Simulation summary

[PBE0@PBE] InTe (indium monotelluride) in P-6m2: calculated energy band gap = 1.34 eV [experimental value: InTe (I4/mcm): band gap = 0.22 eV (polycrystal, optical absorption)]
[AM05] Li6CoMnN4 in I222, -1.5% biaxial strain in the (001) plane (remark: doubtful): density of electronic states g(E) within roughly 0.4 eV on either side of the Fermi level = 0.386 states/eV per atom
[SCAN] Sc2BiAlO6 in P-6m2: hole conductivity effective mass (directional harmonic mean) = 0.871 m_e
[HSE06 hybrid DFT] BiCl3 (bismuth chloride), sheet, uniaxial ΔL/L0 = +1.6% along the in-plane direction orthogonal to a shortest lattice vector: ionisation energy = 8.53 eV
[DFT (PBE)] Zn2GaAl3O8 in Cm, (001) in-plane biaxial strain of +1.5%, no out-of-plane cell relaxation: mean distance to the closest neighbouring atom = 1.940 Å, shortest Al nearest-neighbour distance = 1.769 Å, longest center-to-vertex distance in the Al coordination polyhedron = 2.064 Å
[DFT (PBE)] In2Hf2O7 in C2/m, +1.5% shear deformation between [010] and [100]: mean distance to the closest neighbouring atom = 2.000 Å
[SevenNet-l3i5 (machine-learned potential)] MnFe2Ni9 in P4/mmm: incompressibility = 171 GPa
[PET-MAD-S 1.6 (machine-learned potential)] defect chalcopyrite cadmium thiogallate in I-4, +3% uniaxial strain parallel to [100]: cell volume per atom = 23.1 A^3/atom [experimental value: unstrained CdGa2S4 (I-4): volume = 22.37 Å³/atom (diffraction)]
[r2SCAN meta-GGA] CdSbBiS in P4/nmm, at 3 GPa: cell volume per atom = 24.8 A^3/atom
[PBEsol+D3] Mg2Zn3O5 in R3m, uniaxial strain ∥ [0001]: -3%, transverse dimensions constant: hole conductivity effective mass (directional harmonic mean) = 0.829 m_e, strain energy per atom = 7.106 meV/atom, stress along the uniaxial loading direction (positive for tension) = -6.467 GPa
[DFT (PBE)] MnTe (manganese telluride) in P6_3/mmc, at a pressure of 3 GPa: crystal density = 6.986 g cm⁻³, mean distance to the closest neighbouring atom = 2.805 Å, shortest Mn–X distance (X any atom) = 2.805 Å [experimental value: MnTe (hexagonal, P63/mmc) at ambient pressure: density = 6 g/cm³ (298 K)]
[DFT-LDA] Ni6GaSi in P4/mmm, -1% uniaxial strain parallel to [110]: cell volume per atom = 10.3 A^3/atom